Computed values

| crystal | symmetry | system | theory | remark | result | measured |
|---|---|---|---|---|---|---|
| K2MgC2O6 | #166 | Ag_{Mg} center, 1 in 4 | optB86b-vdW | doubtful: the moment doesn't fit the electron count, so bands are partly filled on this k-mesh | theoretical widest gap near the Fermi level 3.994 eV; theoretical gap between filled and empty levels 0.000 eV | - |
| CaMg2Ti2O7 | #44 | - | r2SCAN | - | theoretical widest gap near the Fermi level 2.783 eV; theoretical gap between filled and empty levels 2.783 eV | - |
| ordered In0.875Al0.125As | #160 | - | HSE06 | - | theoretical widest gap near the Fermi level 0.575 eV; theoretical gap between filled and empty levels 0.575 eV | - |
| Al2NP | #26 | - | HSE12 | - | theoretical widest gap near the Fermi level 1.625 eV; theoretical gap between filled and empty levels 1.625 eV | - |
| BiTaO4 (bismuth tantalate) | #2 | La_{Ta} center (site 1 of 2), 1 in 4 | DD-RSH-CAM | doubtful | theoretical widest gap near the Fermi level 2.914 eV | undoped BiTaO4 (P-1): band gap = 3.06 eV (powder, UV-vis diffuse reflectance) |
| HfPtS2Se2 | P-3m1 | - | rev-vdW-DF2 | - | theoretical widest gap near the Fermi level 0.286 eV; theoretical gap between filled and empty levels 0.286 eV | - |
| ScAl3C3 | P63/mmc | Hf substituting for Sc, 1 in 6 | mBEEF | - | theoretical widest gap near the Fermi level 0.275 eV; theoretical gap between filled and empty levels 0.000 eV | - |
| Cd2HgSeTe2 | P3m1 | neutral Hg-on-Cd antisite (next to 4 Te), 36-atom cell | M05-2X | - | theoretical widest gap near the Fermi level 2.908 eV; theoretical gap between filled and empty levels 2.908 eV | - |